1. Hg₂O₃Zn (100) [Cmc2₁, #36], 15.8 Å film: GGA-PBEsol (remark: doubtful: the gap is so narrow that the bands may be crossed or inverted) calculated smallest direct gap 0.082 eV
2. α-Na₂O₄U (100), 14.2 Å film: r2SCAN+D3(BJ) calculated smallest direct gap 1.856 eV
3. Cl₂IK (001) [C2/c, #15], 13.0 Å film: HSE calculated smallest direct gap 3.613 eV
4. ScSbSe2Te [Cm], sheet, 1 layer: HSE06+D3 calculated smallest direct gap 1.520 eV
5. AgGaTe₂ (100) [P2₁/c, #14], 7.6 Å film: HSE calculated smallest direct gap 2.425 eV [experiment: bulk AgGaTe2 (I-42d): band gap 1.36 eV]
6. CuK₂S₄V [Fddd, #70]: HSE calculated smallest direct gap 2.512 eV
7. Ag₂CdS₂Se₂Si (110) [Fmm2, #42], 14.1 Å film: r2SCAN+rVV10 calculated smallest direct gap 1.164 eV
8. Al₂BaS₄ (100) [P4/nbm, #125], 15.3 Å film: r²SCAN calculated smallest direct gap 3.973 eV [experiment: bulk Al2BaS4 (cubic, Pa-3): band gap 4.1 eV]
9. PtS₆SnTi [R3, #146], 2D sheet, 2 layers: HSE06+D3 (remark: doubtful: the cells may differ in a second way, such as a distortion that only some of them made, so their differences needn't come from the stated change) calculated smallest direct gap 1.988 eV
10. O₄SbSc (001) [P2₁/c, #14], 10.5 Å film: HSE calculated smallest direct gap 3.869 eV
11. MgLa2NbO6 [R-3], (11-20) surface, 11.4 Å film: r²SCAN calculated smallest direct gap 0.598 eV
12. AgCuAl2Te4 [I-42m], (100) surface, 12.1 Å film: r²SCAN calculated smallest direct gap 1.000 eV